{"compound": "KCsF₂", "space_group": "R3̄m, No. 166", "system": "with the lattice vectors of CsAgF₂", "method": "revPBE", "calculated minimum direct band gap [eV]": 6.460}
{"compound": "AlInS₃", "space_group": "R3c, No. 161", "method": "PBE0@PBE", "calculated minimum direct band gap [eV]": 3.461}
{"compound": "Pb₆S₃SeTe₂", "space_group": "C2/m, No. 12", "system": "biaxial ε∥ = -1%, (100) plane", "method": "DFT-PBE", "calculated minimum direct band gap [eV]": 0.530}
{"compound": "Na₃SI", "space_group": "R3m, No. 160", "method": "PW91", "calculated minimum direct band gap [eV]": 2.494}
{"compound": "MoSeTe", "space_group": "P-6m2", "system": "+4.5% shear strain between [11-20] and [0001]", "method": "DFT-PBEsol", "calculated minimum direct band gap [eV]": 0.482}
{"compound": "Al₂Ga₃InP₆", "space_group": "R3, No. 146", "system": "under uniaxial strain of +1% in the [11̄00] direction", "method": "DFT-PBEsol", "calculated minimum direct band gap [eV]": 1.202}
{"compound": "Al₃ScO₆", "space_group": "P3̄m1, No. 164", "method": "r2SCAN+rVV10", "calculated minimum direct band gap [eV]": 5.007}
{"compound": "PbSi₂N₄", "space_group": "Imma, No. 74", "method": "PBE0", "calculated minimum direct band gap [eV]": 1.982}
{"compound": "Al₂Tl₂SSe₃", "space_group": "P3m1, No. 156", "system": "under uniaxial strain of -0.8% in the [11̄00] direction", "method": "DFT-HSE06", "calculated minimum direct band gap [eV]": 1.338}
{"compound": "tetragonal perovskite barium titanium oxide", "method": "DFT-PBE", "calculated minimum direct band gap [eV]": 2.304, "observed": "smallest direct gap 3.05 eV (298 K, optical absorption)"}
{"compound": "LuYLa₂O₆", "space_group": "Pm, No. 6", "system": "under uniaxial strain of -1% in the [001] direction", "method": "PBE0@PBE", "calculated minimum direct band gap [eV]": 6.841}
{"compound": "ScInN2", "space_group": "R-3m", "system": "+3% uniaxial strain along [0001]", "method": "optB88-vdW", "calculated minimum direct band gap [eV]": 1.990}
{"compound": "WZ aluminium arsenide", "method": "DFT-PBE", "calculated minimum direct band gap [eV]": 1.681, "observed": "AlAs (zincblende, F-43m): smallest direct gap 3.02 eV (300 K)"}
{"compound": "Cs₂FCl", "space_group": "R3̄m, No. 166", "method": "HSE06@PBE", "calculated minimum direct band gap [eV]": 6.279}
{"compound": "MoSe₂ (molybdenum(IV) selenide)", "system": "atomically thin sheet, +2% in-plane uniaxial strain perpendicular to the shortest lattice vector, other dimensions fixed", "method": "DFT-HSE06", "calculated minimum direct band gap [eV]": 1.935}
{"compound": "wurtzite AlN", "space_group": "P63mc", "system": "on the lattice of GaN", "method": "HSEsol", "calculated minimum direct band gap [eV]": 4.807, "observed": "unstrained AlN (P63mc): band gap 6.0 eV (direct)"}
{"compound": "3C-carborundum", "system": "biaxial ε∥ = +1%, (111) plane", "method": "GW (G0W0 from PBE)", "calculated minimum direct band gap [eV]": 5.512, "observed": "unstrained SiC (3C, F-43m): smallest direct gap 6.0 eV (298 K)"}
{"compound": "hexagonal lanthanum oxysulphide", "method": "rSCAN", "calculated minimum direct band gap [eV]": 3.650}
{"compound": "AlGa₃N₄", "space_group": "Cm, No. 8", "system": "biaxial ε∥ = +1%, (100) plane", "method": "HSE06@PBE", "calculated minimum direct band gap [eV]": 3.335, "observed": "AlGa3N4 (alloy, P63mc): band gap 3.95 eV (film, 106 nm, 300 K, spectroscopic ellipsometry)"}
{"compound": "SnMg₄SiO₈", "space_group": "P3m1, No. 156", "system": "under uniaxial strain of +0.5% in the [0001] direction", "method": "DFT-PBEsol", "calculated minimum direct band gap [eV]": 2.900}
{"compound": "Mo₃WTe₈", "space_group": "Imm2, No. 44", "system": "under uniaxial strain of -0.5% in the [100] direction", "method": "DFT-PBE", "calculated minimum direct band gap [eV]": 0.914}
{"compound": "Ti₂ZrHfO₈", "space_group": "C222, No. 21", "method": "B3LYP", "calculated minimum direct band gap [eV]": 4.040}
{"compound": "In₂YN₃", "space_group": "Immm, No. 71", "system": "biaxial ε∥ = -0.8%, (001) plane", "method": "HSE06@PBE", "calculated minimum direct band gap [eV]": 1.473}
{"compound": "GaIn₂Sc₃N₆", "space_group": "P3m1, No. 156", "method": "revPBE", "calculated minimum direct band gap [eV]": 1.219}